First-principles data

Calculations on nickel monogermanide (space group P6_3/mmc) with DFT (PBEsol) yield a formation energy from the elements of -0.34 eV per atom. Calculations on NaMo6Se8 (space group R-3) (-1.2% biaxial strain in the (0001) plane) with PET-MAD-S 1.6 (machine-learned potential) yield an average volume per atom of 21.0 Å3/atom. Experiment gives unstrained NaMo6Se8 (R-3) a volume of 20.66 Å³/atom (300 K, diffraction). Calculations on GeO8Sn2Zr (space group Pmm2) with mBJ yield a hole effective mass (harmonic mean over directions) of 2.087 m_e. With PBE0, we obtain for MgYGaSnN4 (space group Pm) a calculated lowest direct bandgap of 2.757 eV. With PET-OMat-S (machine-learned potential), we obtain for NbO5W (space group I4mm) (remark: without LO-TO splitting) a maximum zone-center phonon frequency (no LO-TO splitting) of 920 1/cm. With DFT (PBE), we obtain for MgCd2ZnTe4 (space group Cm) a calculated lowest direct bandgap of 0.994 eV. Calculations on FePd3 (space group Pm-3m) (on the lattice of Ni3Fe) with optB88-vdW yield a magnetic moment of 0.96 μB per atom. When unstrained FePd3 (phase not stated) is measured, the saturation moment per atom is 1.09 μB (atomically ordered, extrapolated to 0 K and infinite field, magnetic induction). With DFT-LDA, we obtain for a sheet of SnSe2 (+1.2% biaxial strain in its plane) a valence band maximum below the vacuum level of 6.24 eV. With PBE+D3(BJ), we obtain for ordered W0.5Mo0.5Te2 (space group Pmn2_1) (-1% biaxial strain in the (001) plane) an average volume per atom of 24.3 Å3/atom. With MACE-MPA-0 (machine-learned potential), we obtain for sodium indate (space group R-3m) an average volume per atom of 15.8 Å3/atom. Calculations on BiHf2KO6 (space group Amm2) (at 15 GPa) with DFT (PBEsol) yield an a of 8.040 Å, a lattice constant b of 5.614 Å, a cell parameter along the c axis of 5.675 Å, a mass per unit volume of 9.090 g/cm^3 and an average nearest-neighbour interatomic distance of 2.085 Å. Calculations on Cr3NSn (space group R-3m) (-3% biaxial strain in the (11-20) plane, other dimensions held) with DFT (PBE) yield a magnetic moment of 0.00 μB per atom. Calculations on wurtzite GaN (space group P63mc) (+2.4% biaxial strain in the (10-10) plane) with HSE06@PBE yield a calculated lowest direct bandgap of 2.476 eV. Experimentally, unstrained GaN (wurtzite, P63mc) has a band gap of 3.45 eV (298 K). Calculations on stibiocolumbite (NbO4Sb) (-0.5% biaxial strain in the (001) plane) with DFT (PBEsol) (remark: without LO-TO splitting) yield a maximum zone-center phonon frequency (no LO-TO splitting) of 882 1/cm. With SevenNet-0 (machine-learned potential), we obtain for C2HfSi (space group P6_3mc) (+0.5% biaxial strain in the (10-10) plane) an average volume per atom of 12.9 Å3/atom. With PET-MAD-S 1.6 (machine-learned potential), we obtain for ZrMo3N4 (space group P-3m1) an average volume per atom of 10.6 Å3/atom. With AM05, we obtain for AsCaIMg (space group Pmm2) (+3% biaxial strain in the (001) plane) an average volume per atom of 37.0 Å3/atom. Calculations on ordered In0.5Ga0.5N (space group P3m1) with DFT (PBEsol) (remark: without LO-TO splitting) yield a maximum zone-center phonon frequency (no LO-TO splitting) of 646 1/cm. With PET-OMAD-S (machine-learned potential), we obtain for Si9Sn5 (space group R3m) (remark: without LO-TO splitting) a maximum zone-center phonon frequency (no LO-TO splitting) of 451 1/cm. Calculations on Cd2PbSeTe2 (space group Imm2) (at 2 GPa) with DFT (PBEsol) yield an average volume per atom of 34.1 Å3/atom. Calculations on N2TaV (space group Amm2) (+1.6% biaxial strain in the (001) plane, other dimensions held) with DFT (PBE) yield a strain energy of 12.41 meV atom⁻¹ and a mean in-plane stress σ_∥ (positive = tensile) of 12.39 GPa. With SevenNet-l3i5 (machine-learned potential), we obtain for CaSc2NbO6 (space group R32) a formation energy from the elements of -2.92 eV per atom. Calculations on H3LaO3 (space group P6_3) (on the lattice of YH3O3) with DFT (PBEsol) yield a lowest zone-center optical phonon frequency (negative if imaginary) of 132.1 1/cm, a relative permittivity ε_r (electronic contribution, averaged over directions) of 3.846, a long-wavelength index of refraction (isotropic average) of 1.961 and a Δn (n_e − n_o) of 0.042. Measurements on unstrained H3LaO3 (P63/m) find a refractive index of 1.76 (at 589 nm, only one index listed). With r²SCAN+rVV10, we obtain for AlBNSb (space group P3m1) (remark: doubtful: it includes the strain energy of another functional's geometry) a formation energy from the elements of 0.07 eV per atom.